First-principles data

r²SCAN predicts that CoSb2Y (space group P4/nmm) has an average volume of yttrium atoms by Bader partitioning of 16.0 Å^3, an average volume of cobalt atoms by Bader partitioning of 14.7 Å^3 and an average volume of antimony atoms by Bader partitioning of 29.2 Å^3. r²SCAN gives GeRhTb (space group Pnma) a Ge 4p orbital occupancy per atom of 2.9 and a mean energy of the filled germanium 4p states measured from the Fermi level of -3.13 eV. r2SCAN shifted to the HSE06 gap predicts that hexagonal Li3Sb (space group P6_3/mmc) has a calculated absorption edge offset above Eg of 1.48 eV, an E_onset (direct absorption, α = 10/μm) of 2.71 eV, a direct contribution to the absorption coefficient at 589 nm of 0.00 per μm and a theoretical maximum power conversion efficiency of a 0.5 μm thick solar cell from direct absorption of 3.9 %. r²SCAN gives BaGa2Mg3 (space group Immm) a rigidity modulus of 22.5 GPa, an elastic modulus (E) of 56.6 GPa, a Poisson's ratio of 0.26, a ρ of 3.93 g cm⁻³, a B of 39.1 GPa and a universal anisotropy factor AU of 2.0. HSE06 gives Cs3NbSe4 (space group Pnma) a calculated Eg of 2.95 eV. HSE06 gives Zn3In2S6 (space group P3m1) a calculated smallest direct band-gap energy Eg,dir of 0.77 eV and a calculated E_gap with SO coupling of 0.75 eV. As measured, Zn3In2S6 (P3m1) has a band gap of 2.8 eV (optical absorption). r2SCAN+rVV10 predicts that C23H18Ag2N12 (space group P1) has a second-order elastic constant C11 of 16.0 GPa, a second-order elastic constant C12 of 13.8 GPa, a second-order elastic constant C13 of 10.2 GPa, a second-order elastic constant C22 of 32.2 GPa, a second-order elastic constant C23 of 9.0 GPa and a second-order elastic constant C33 of 17.6 GPa. r2SCAN+rVV10 gives As2La6S3Se (space group C2/m) a plasma frequency of 3.78 eV, a √⟨v_F²⟩ of 5.89 ×10⁵ m/s, a product of resistivity and mean free path of 21.2 ×10⁻¹⁶ Ω m², a lowest Drude plasma frequency of 3.62 eV, a largest intraband plasma frequency of 3.87 eV and a resistivity × MFP along the best axis of 20.1 ×10⁻¹⁶ Ω m². r²SCAN predicts that Ni6SbAs (space group P4/mmm) has a R(450 nm) of 48 %, a R(550 nm) of 60 %, a R(633 nm) of 66 % and a R(650 nm) of 66 %. r2SCAN+U predicts that CaCr2La2O12Ti2 (space group C2) has a Cr NQCC (absolute value) of 26.5 MHz, a highest NQR transition frequency for Cr of 13.3 MHz, a main component Vzz of the EFG tensor at Ti of -0.74 ×10²¹ V/m², an electric field gradient asymmetry η at the titanium nucleus of 0.65, a Ti NQCC (absolute value) of 4.41 MHz and a highest NQR transition frequency for Ti of 0.902 MHz. r²SCAN gives MoP2 (space group C2/m) a plasma frequency of 2.65 eV, a √⟨v_F²⟩ of 4.24 ×10⁵ m/s, a product of resistivity and mean free path of 31.6 ×10⁻¹⁶ Ω m², a lowest Drude plasma frequency of 1.85 eV, a largest intraband plasma frequency of 3.71 eV and a resistivity × MFP along the best axis of 17.5 ×10⁻¹⁶ Ω m². r²SCAN predicts that the 119Sn Mössbauer spectrum of GeSnV6 (space group Amm2) has a Sn isomer shift δ (vs. CaSnO3 or SnO2) of 1.49 mm/s, a tin quadrupole splitting Δ of -0.08 mm/s, a main component Vzz of the EFG tensor at Sn of 0.90 ×10²¹ V/m² and an electric field gradient asymmetry η at the tin nucleus of 0.30. r²SCAN gives AcCe3La2N6 (space group C2/m) a main component Vzz of the EFG tensor at La of -7.72 ×10²¹ V/m², an electric field gradient asymmetry η at the lanthanum nucleus of 0.24, a La NQCC (absolute value) of 38.5 MHz, a highest NQR transition frequency for La of 8.19 MHz, a main component Vzz of the EFG tensor at Ac of -22.4 ×10²¹ V/m² and an electric field gradient asymmetry η at the actinium nucleus of 0.54. r²SCAN predicts that Co2CuSc3 (space group P4/mmm) has a free-carrier plasma energy without interband screening of 4.72 eV, a smallest principal Drude plasma energy ħω_p of 4.42 eV, an energy of the lowest-lying plasmon of 13.56 eV, a percentage of solar radiation absorbed by an opaque slab of 48 %, a light transmittance τv of a 10 nm layer of 32 % and a hyperbolic window width of 0.00 eV. r2SCAN+rVV10 predicts that Br3C2La3 (space group C222_1) has a R(450 nm) of 22 %, a R(550 nm) of 32 %, a R(633 nm) of 32 % and a R(650 nm) of 31 %. r²SCAN predicts that Pb3Zr5 (space group P6_3/mcm) has a real relative permittivity (n² − k²) at 633 nm of 1.7 and an imaginary part of the dielectric constant at a wavelength of 633 nm of 21. r2SCAN + SOC gives Ga2S6Sr3 (space group C2/c) a valence-band spin splitting of 0.00 meV, a VB spin-splitting coefficient α of 0.00 eV Å, a magnitude of the conduction-band spin splitting of 0.00 meV and a k-linear conduction-band spin-splitting coefficient of 0.00 eV Å. r²SCAN gives Au2Na2Si (space group C2/c) an imaginary part of the interband dielectric function at 0.5 eV of 49, an imaginary part of the interband dielectric function at 0.75 eV of 35, an imaginary part of the interband dielectric function at 1 eV of 23, an imaginary part of the interband dielectric function at 1.25 eV of 16, an imaginary part of the interband dielectric function at 1.5 eV of 13 and an imaginary part of the interband dielectric function at 2 eV of 11. r²SCAN predicts that CrZn15 (space group P-6m2) has a minimum Zn–Zn interatomic distance of 2.67 Å and a Cr–Zn nearest-neighbor distance of 2.69 Å. r²SCAN predicts that ScPtZn4 (space group Pmma) has a DOS at the Fermi level of 0.40 per eV per atom. HSE06 predicts that CaFe2O4-type BaHo2O4 (remark: 4f levels left out) has a calculated Eg of 4.77 eV. r²SCAN predicts that Zr3NiIrPtAl3 (space group P-6) has a Ni NQCC (absolute value) of 13.6 MHz, a highest NQR transition frequency for Ni of 6.79 MHz, a main component Vzz of the EFG tensor at Al of 0.89 ×10²¹ V/m², an electric field gradient asymmetry η at the aluminum nucleus of 0.72, an Al NQCC (absolute value) of 3.15 MHz and a highest NQR transition frequency for Al of 0.873 MHz. r2SCAN+rVV10 gives Se3SnTe2Y6 (space group C2/m) a mean imaginary dielectric constant ε₂ due to interband transitions at wavelengths of 800 to 2500 nm of 16. r²SCAN predicts that HfScZn6 (space group Amm2) has a V/N of 15.9 A^3/atom. r²SCAN predicts that YIrZn (space group Cmcm) has a R(450 nm) of 44 %, a R(550 nm) of 49 %, a R(633 nm) of 55 % and a R(650 nm) of 56 %. r2SCAN+rVV10 predicts that K2PaPo3 (space group C2/m) has a magnetization M of 0.00 μB per atom. r2SCAN+rVV10 gives C22H24S2 (space group P-1) a DOS effective mass md* of the conduction band of 5.4 m_e, an effective density of states for electrons at T = 300 K of 3.1e+20 cm⁻³, an energy separation to the next conduction band of 0.57 eV, an effective mass (holes) of 3.6 m_e, a mdh* of 7.1 m_e and an effective density of states in the valence band at 300 K of 4.8e+20 cm⁻³. r²SCAN predicts that Pb3TeO4I2 (space group Amm2) has a calculated Eg of 2.16 eV. r2SCAN+rVV10 gives Na2SrCeTe4 (space group P2/m) a main component Vzz of the EFG tensor at Sr of 1.49 ×10²¹ V/m², an electric field gradient asymmetry η at the strontium nucleus of 0.58, a Sr NQCC (absolute value) of 11.0 MHz and a highest NQR transition frequency for Sr of 1.78 MHz. r²SCAN gives CaGaIrSn (space group C2/m) a R(450 nm) of 43 %, a R(550 nm) of 47 %, a R(633 nm) of 55 % and a R(650 nm) of 56 %. HSE06 gives Mo2NaO8Sc (space group P-3m1) a calculated Eg of 5.20 eV. r²SCAN gives Li3OsCl8 (space group C222) an electron effective mass of 6.50 m_e.